Computed values

ordered Zr₀.₅Ti₂.₅GaO (Amm2, orthorhombic), using the Hf₅ZrGa₂O₂ cell parameters by HISS → calculated bandgap 0.00 eV
WSSe (R3m, rhombohedral) by HSE06+D3(BJ) → calculated bandgap 1.13 eV; vs observed: WSSe (P3m1): optical gap 1.84 eV (film, 1 layer, photoluminescence band centre)
SbAlF6 (R-3) by DSH → calculated bandgap 8.15 eV
ordered Hg₀.₃₇₅Zn₀.₆₂₅S₀.₈₇₅Se₀.₁₂₅ (P3m1, trigonal) by PBE0@PBE → calculated bandgap 1.89 eV
VWB₄ (Pmma, orthorhombic) by HSE06 → calculated bandgap 0.00 eV
Zn₂GaMg (Pmma, orthorhombic), under uniaxial strain of -1% in the [001] direction by HSE12s+SOC → calculated bandgap 0.00 eV
Y₃Rh₂ZnAu₂ (Ama2, orthorhombic), +1.5% [100]/[001] shear strain by r²SCAN → calculated bandgap 0.00 eV
ZnIn2GeO6 (R3) by HSE06 → calculated bandgap 3.25 eV
LaZnAl₂Si (I4mm, tetragonal) by HSE06 → calculated bandgap 0.00 eV
C2H3AgClN (P21/m) by HSE06+D3(BJ) → calculated bandgap 4.36 eV
Hf₂ZrNi₄Sb₄ (I4̄2m, tetragonal) by HSE06 → calculated bandgap 0.87 eV
Mg₂YSbO₆ (R3, rhombohedral), +2.4% [0001]/[11̄00] shear strain by HSE06 → calculated bandgap 5.34 eV
Sr₆In₂O (Fm3̄m, cubic), under uniaxial strain of -0.5% in the [111] direction by HSE06 → calculated bandgap 0.00 eV
MnS₆F₂ (C2/m, monoclinic), ferromagnetic by LDA → calculated bandgap 0.58 eV
nickel digermanide (C2/m, monoclinic), under uniaxial strain of +3% in the [100] direction by LDA → calculated bandgap 0.00 eV
zirconium monosulfide (P4/nmm, tetragonal), -3% isotropic strain within the (110) plane by HSE06 → calculated bandgap 0.00 eV; vs observed: unstrained ZrS (NaCl type, Fm-3m): band gap 0 eV (a metal, no gap)
ordered Cd₀.₂Zn₀.₈S₀.₄Se₀.₆ (R3m, rhombohedral), -1.2% isotropic strain within the (0001) plane by HSE06 → calculated bandgap 2.36 eV
beta-gallium mononitride, under uniaxial strain of -0.8% in the [110] direction by GLLB-SC → calculated bandgap 2.99 eV; vs observed: unstrained GaN (zinc-blende, F-43m): band gap 3.27 eV (approximate value)
MnPd₃Zn₄ (P4/mmm, tetragonal), -2% isotropic strain within the (001) plane by PBEsol → calculated bandgap 0.00 eV
Sn₂SiSSe₅ (P3m1, trigonal), using the Sn₂GeSSe₅ cell parameters by CAM-B3LYP → calculated bandgap 3.64 eV
NbTi₂SSe₅ (P3m1, trigonal), +3% equibiaxial strain in (0001), other strain components zero by HSE06 → calculated bandgap 0.00 eV
Ta₂MnPt₉ (P4/mmm, tetragonal), using the Zr₂MnPt₉ cell parameters by PBEsol → calculated bandgap 0.00 eV
AuAg₂Bi₄ (C2/m, monoclinic), using the AuAg₂Sn₄ cell parameters by HSE12s → calculated bandgap 0.00 eV
ordered MoS₀.₅SeTe₀.₅ (P3m1, trigonal), +2% isotropic strain within the (0001) plane by LDA+SOC → calculated bandgap 0.15 eV